Within PBE0, defect chalcopyrite HgIn2Se4 is found to have a calculated minimum direct energy gap of 2.09 eV. Measurements on it find a band gap of 1.45 eV. Within PBE, corundum-type Mg4Ta2O9 is found to have a mean atomic volume of 11.1 Å3/atom. Experimentally, it has a volume of 10.82 Å³/atom (diffraction). Within r2SCAN+rVV10, Sr2InNbO6 in P21/c is found to have an E_f of -2.96 eV per atom. Within r²SCAN, tetragonal rutile SnO2 (geometry: r2SCAN-rVV10) is found to have a high-frequency relative permittivity of 4.09. When SnO2 (P42/mnm) is measured, the electronic permittivity is 4.05 (average over crystal directions). Within rVV10, ScAu in Pm-3m, cubic is found to have a unit-cell parameter a of 3.421 Å. In the lab, ScAu (Pm-3m) shows a = 3.369 Å (experimental lattice constant quoted from earlier work). Within PBE0, Hf5Sn3 in P63/mcm is found to have a unit-cell parameter a of 8.409 Å and a c lattice constant of 5.705 Å. Experimentally, it has a = 8.366, c = 5.708 Å (powder X-ray diffraction). Within MS2, tetragonal scheelite BiVO4 is found to have an E_f of -2.00 eV per atom. Within PBEsol, chalcopyrite CdGeAs2 in I-42d is found to have an incompressibility of 61 GPa. When it is measured, the bulk modulus is 70 GPa. Within HSEsol, Zn3In2S6 in P3m1, trigonal is found to have a unit-cell parameter a of 3.853 Å and a c lattice constant of 17.993 Å. In the lab, Zn3In2S6 (P3m1) shows a = 3.87, c = 18.9 Å (diffraction). CsBiGeS4 in P21/c, monoclinic was studied in PBEsol, where its E_f equals -0.68 eV per atom. Within optB88-vdW, Ba2BiInS5 in Cmc21, orthorhombic is found to have a calculated band gap of 1.38 eV. Experimentally, it has a band gap of 1.55 eV. Within RPBE, Reuss's bound, as under hydrostatic pressure, monoclinic CaSi2O5 is found to have an incompressibility of 145 GPa. Experiment gives it a bulk modulus of 178.2 GPa (titanite structure, A2/a, isothermal, high-pressure phase, K' fixed at 4, high-pressure X-ray diffraction). TiMn2 Laves phase was studied in PBE, where its mean atomic volume equals 12.6 Å3/atom. Experiment gives it a volume of 13.38 Å³/atom (diffraction). Within OFR2, ThS in Fm-3m is found to have a mean atomic volume of 22.9 Å3/atom. In experiments on it, the volume is 22.80 Å³/atom (diffraction). cubic CsPbCl3 in Pm-3m was studied in vdW-DF2, where its C33 equals 50.8 GPa, its C44 equals 4.9 GPa and its C66 equals 4.9 GPa. Experimentally, it has a C44 of 5.04 GPa (by ultrasound). Within PBEsol-1/2, ilmenite-type NaBiO3 (using the r²SCAN-relaxed structure) is found to have a calculated band gap of 2.52 eV. Measurements on it find an optical gap of 2.6 eV (at an unstated temperature). Within TASK, NaCl-type BaS (geometry: r2SCAN-rVV10) is found to have a calculated band gap of 3.71 eV. Experiment gives BaS (Fm-3m) a band gap of 3.81 eV (NaCl type, single crystal, 2 K, indirect, X conduction band to Gamma valence band). Within BLYP, BaTm2ZnO5 in Pnma (remark: 4f levels left out) is found to have a calculated band gap of 3.16 eV. Within PBE+D3, KTP-type RbTiO(AsO4) is found to have a unit-cell parameter a of 13.328 Å, a lattice parameter b of 6.724 Å and a c lattice constant of 10.784 Å. Experiment gives it a = 13.218, b = 6.65, c = 10.761 Å (10 K, diffraction, on the paper's own axes). weissbergite (TlSbS2) (geometry: r2SCAN-rVV10) was studied in LC-ωPBE, where its calculated band gap equals 6.08 eV. In experiments on it, the band gap is 1.54 eV (300 K, indirect, electroabsorption). Within r²SCAN, Eu2ZnGe2OS6 in P-421m, tetragonal is found to have a cohesive energy of 4.27 eV per atom. NaLuS2 in R-3m, rhombohedral was studied in HSE06, where its E_f equals -2.00 eV per atom. alpha-Bi2Mo3O12 was studied in vdW-DF3-opt2, where its calculated minimum direct energy gap equals 2.46 eV. Measurements on it find a band gap of 2.88 eV. Within r2SCAN+D3, Cd2SiO4 in Fddd is found to have a mean atomic volume of 12.4 Å3/atom.